First-principles data

| crystal | symmetry | case | functional | remark | result | observed |
|---|---|---|---|---|---|---|
| orthorhombic O₂Zr | Pnma | - | DFT-PBE | - | orientationally averaged effective hole mass (harmonic average) 2.081 mₑ | - |
| fcc Ir | Fm-3m | at 12 GPa | DFT-PBE | - | cell volume per atom 14.0 Å³/atom | Ir (Fm-3m) at ambient pressure: volume = 14.15 Å³/atom (diffraction) |
| Sr2NiMoO6 | I4/m | - | PBE+U | - | length of lattice vector a 5.595 Å; c 8.024 Å | a = 5.549, c = 7.896 Å (diffraction) |
| triclinic ClPSi | P1 | +1.6% axial strain along [001] at fixed cross-section | PBEsol+D3(BJ) | doubtful | conduction-band effective mass 0.91 mₑ | - |
| orthorhombic B₅GaN₃P₃ | Amm2 | - | PBEsol+D3 | doubtful: it includes the strain energy of another functional's geometry | ΔE_f -0.04 eV atom⁻¹ | - |
| BaLaAlO4 | I4mm | - | DFT-PBEsol | - | bulk modulus 147 GPa | - |
| MoS₆W₂ | - | 2D sheet, +1.6% in-plane uniaxial strain perpendicular to the shortest lattice vector | PET-MAD-S 1.6 (machine-learned potential) | - | energy relative to the unstrained structure 3.087 meV/atom; in-plane uniaxial stress (+ tensile, − compressive) 2.073 N/m | - |
| monoclinic ordered NiGe₀.₂₅Si₀.₇₅ | Pm | (001) plane strained biaxially by +2% | DFT-PBE | - | mean density of states in a window of roughly ±0.2 eV centred on E_F 0.273 states/eV per atom; energy relative to the unstrained structure 8.526 meV/atom; average in-plane stress (σ_xx + σ_yy)/2 (tensile > 0) 5.109 GPa | - |